At the rVV10 level, Ca2In2S5 [P-3m1] (+1.6% (0001) biaxial strain) shows a volume of 26.1 Å³/atom. According to PET-OMAD-S (machine-learned potential), SiO2 [Ama2] has a volume of 15.4 Å³/atom. Experiment gives SiO2 (P3121) a volume of 12.56 Å³/atom (diffraction). According to r²SCAN, Cs3NaMoWO8 [P3m1] (+1% biaxial strain in the (0001) plane) has a volume of 20.9 Å³/atom. At the HSE level, ordered Rb0.2Cs0.4K0.4F [C2/m] shows a volume of 23.5 Å³/atom. According to MACE-MPA-0 (machine-learned potential), Cu2CdSnSSe3 [Cm] (+3% uniaxial strain along [010]) has a volume of 24.7 Å³/atom. At the GGA-PBEsol level, alpha-Sn [Fd-3m] (+1.6% uniaxial strain along [001]) shows a volume of 35.0 Å³/atom. Experiment gives unstrained Sn (Fd-3m) a volume of 34.19 Å³/atom (diffraction). At the HSE12 level, AgAl3Ti2 [Cmmm] shows a volume of 16.0 Å³/atom. At the MACE-MPA-0 (machine-learned potential) level, CMoNTi [Pmm2] shows a volume of 10.1 Å³/atom. At the r2SCAN+SOC level, Cs2Pb2Br3Cl3 [Cm] shows a volume of 36.5 Å³/atom. According to GGA-PBEsol, In5Mg2Zr [C222] has a volume of 22.8 Å³/atom. According to PET-OMat-S (machine-learned potential), CoNiSc2Zn2Zr2 [I4mm] has a volume of 17.3 Å³/atom. At the r²SCAN level, CrIr2Zn [Cmmm] shows a volume of 13.3 Å³/atom. At the PET-OMat-S (machine-learned potential) level, Ni2W [Immm] shows a volume of 12.4 Å³/atom. According to CHGNet 0.3.0 (machine-learned potential), NbO7Si2Zr [C2] has a volume of 12.3 Å³/atom. According to MACE-MPA-0 (machine-learned potential), Mg5Ni [P4/mmm] has a volume of 19.8 Å³/atom. At the rVV10 level, NbWSe2Te2 [P3m1] shows a volume of 24.8 Å³/atom. At the HSE level, ordered Sn0.4Si0.2Ge0.4 [Imm2] shows a volume of 26.8 Å³/atom. According to r2SCAN+rVV10, RaAlInTe4 [I222] (+1.2% uniaxial strain along [100]) has a volume of 37.9 Å³/atom. At the HSE level, O2Pb [C2/m] (pressurized to 6 GPa) shows a volume of 12.5 Å³/atom. In experiments on O2Pb (P42/mnm) at ambient pressure, the volume is 13.88 Å³/atom (diffraction). According to r2SCAN+rVV10, CdI2-type HfSe2 has a volume of 25.2 Å³/atom. According to HSE, InIrMgZr [F-43m] has a volume of 17.8 Å³/atom. According to MACE-MPA-0 (machine-learned potential), O6SnTiZn2 [R3] has a volume of 11.4 Å³/atom. According to SevenNet-l3i5 (machine-learned potential), Au2Ni3Y [P6/mmm] has a volume of 16.5 Å³/atom. According to r²SCAN, wurtzite CdTe [P63mc] (+0.75% biaxial strain in the (11-20) plane) has a volume of 35.6 Å³/atom. Experimentally, unstrained CdTe (F-43m) has a volume of 34.01 Å³/atom (diffraction).